{"formula": "9R-BaMnO3", "xc": "LDA+U", "remark": "not the ground state; doubtful: it includes the strain energy of another functional's geometry", "energy relative to the P63mc structure [meV/atom]": -26.74}
{"formula": "Ag1 Cu3 Pt1", "sg": "No. 8", "xc": "PBE", "formation energy [eV/atom]": -0.01}
{"formula": "CdZnSeS", "sg": "Pmm2", "case": "-3% biaxial strain in the (001) plane, other dimensions held", "xc": "PBE", "remark": "doubtful", "mean electronic relative permittivity": 6.804}
{"formula": "PbCdSe2", "sg": "P3m1", "xc": "LDA", "calculated band gap [eV]": 0.67}
{"formula": "Cu1 S1", "sg": "No. 131", "case": "-0.8% uniaxial strain along [100]", "xc": "optB88-vdW", "volume [Å³/atom]": 18.5, "experimental value": "unstrained Cu1 S1 (P63/mmc): volume 17.04 Å³/atom (diffraction)"}
{"formula": "cubic perovskite SrCoO3", "case": "-1% biaxial strain in the (001) plane", "xc": "PBEsol", "net magnetic moment [μB/atom]": 0.51, "experimental value": "unstrained SrCoO3 (cubic perovskite, Pm-3m): saturation moment per atom 0.5 μB"}
{"formula": "Fe4 Mn1 Ni2", "sg": "No. 166", "xc": "PET-OMat-S (machine-learned potential)", "volume [Å³/atom]": 11.4}
{"formula": "Ni1 O3 Y1", "sg": "No. 221", "case": "at 3 GPa", "xc": "PBEsol", "volume [Å³/atom]": 9.9}
{"formula": "Co3NiSi8", "sg": "Cmmm", "case": "+1.5% uniaxial strain along [100]", "xc": "GFN1-xTB (tight binding)", "volume [Å³/atom]": 13.9}
{"formula": "Cs3TlCl6", "sg": "Fm-3m", "xc": "PBE+D3(BJ)", "volume [Å³/atom]": 39.4}
{"formula": "NaCl-type ZnTe", "xc": "r2SCAN", "density of states within about 0.2 eV of the Fermi level [states/eV per atom]": 0.430, "mean Fermi velocity [10⁵ m/s]": 6.251}
{"formula": "ordered In0.5Ga0.5Se", "sg": "No. 160", "xc": "rVV10", "bulk modulus [GPa]": 29}
{"formula": "La2 O6 Ru1 Ti1", "sg": "No. 123", "xc": "SevenNet-l3i5 (machine-learned potential)", "bulk modulus [GPa]": 191}
{"formula": "ordered NiSi0.5Ge0.5", "sg": "No. 26", "case": "-1.5% uniaxial strain along [010]", "xc": "PBE", "longest distance from Ge to its first shell of neighbours [Å]": 2.453, "mean transverse strain [%]": 0.445}
{"formula": "CoSnN2", "sg": "P3m1", "xc": "PET-OMat-S (machine-learned potential)", "volume [Å³/atom]": 13.1}
{"formula": "Ge1 Hf1 O4", "sg": "No. 115", "case": "at 4 GPa", "xc": "PBE0@PBE", "calculated band gap [eV]": 3.20}
{"formula": "Cu3 I2 O4 Sr2", "sg": "No. 139", "xc": "PBEsol", "formation energy [eV/atom]": -1.40}
{"formula": "Ni1 Ti2 Zn1", "sg": "No. 123", "xc": "MACE-MPA-0 (machine-learned potential)", "formation energy [eV/atom]": -0.25}
{"formula": "O6 Sn1 Sr2 Zr1", "sg": "No. 87", "case": "+1.5% biaxial strain in the (001) plane", "xc": "r2SCAN", "calculated smallest direct gap [eV]": 4.660}
{"formula": "cubic perovskite SrTiO3", "case": "+0.8% uniaxial strain along [111]", "xc": "GW (G0W0 from PBE)", "calculated band gap [eV]": 3.31, "experimental value": "unstrained SrTiO3 (Pm-3m): band gap 3.2 eV (298 K)"}
{"formula": "O2 W1", "sg": "No. 160", "xc": "HSE06@PBE", "calculated smallest direct gap [eV]": 2.241}
{"formula": "Fe6 Gd1 Ge5 Si1", "sg": "No. 63", "xc": "PBE+U", "lattice constant a [Å]": 8.137, "lattice constant b [Å]": 17.63, "lattice constant c [Å]": 5.097}
{"formula": "Cu1 In2", "sg": "No. 225", "xc": "PET-OMat-S (machine-learned potential)", "lowest optical phonon at the zone centre (negative if imaginary) [cm⁻¹]": 111.8}
{"formula": "C3 Hf1 Ta2", "sg": "No. 71", "xc": "PBEsol", "volume [Å³/atom]": 11.4}
{"formula": "Cd2 Co1 Ga3 Ho1", "sg": "No. 115", "case": "+3% biaxial strain in the (001) plane", "xc": "PBE", "strain normal to the (001) plane [%]": -2.899}
{"formula": "Al4 N6 Sc1 Y1", "sg": "No. 8", "case": "on the lattice of YScGa4N6", "xc": "PBEsol0", "calculated band gap [eV]": 4.52}
{"formula": "C3 Ge2 Si5", "sg": "No. 160", "xc": "PBE", "lattice constant a [Å]": 3.081, "lattice constant c [Å]": 50.52, "density [g/cm³]": 3.859, "mean distance to the nearest neighbour [Å]": 2.104}
{"formula": "Ca3LaGe8", "sg": "P-4m2", "case": "+0.5% biaxial strain in the (100) plane", "xc": "PBE", "volume [Å³/atom]": 24.4}
{"formula": "Co1 Ni1 Pd2", "sg": "No. 156", "xc": "r2SCAN", "net magnetic moment [μB/atom]": 0.84}
{"formula": "Eu1 Ge2 P2", "sg": "No. 105", "xc": "PBE+U", "net magnetic moment [μB/atom]": 1.40}
{"formula": "Cu2 Mo1 Sn1 Te6", "sg": "No. 146", "xc": "revPBE", "calculated band gap [eV]": 0.00}
{"formula": "Ir1 Ru4", "sg": "No. 8", "case": "+1.5% uniaxial strain along [010]", "xc": "PBEsol", "volume [Å³/atom]": 13.6}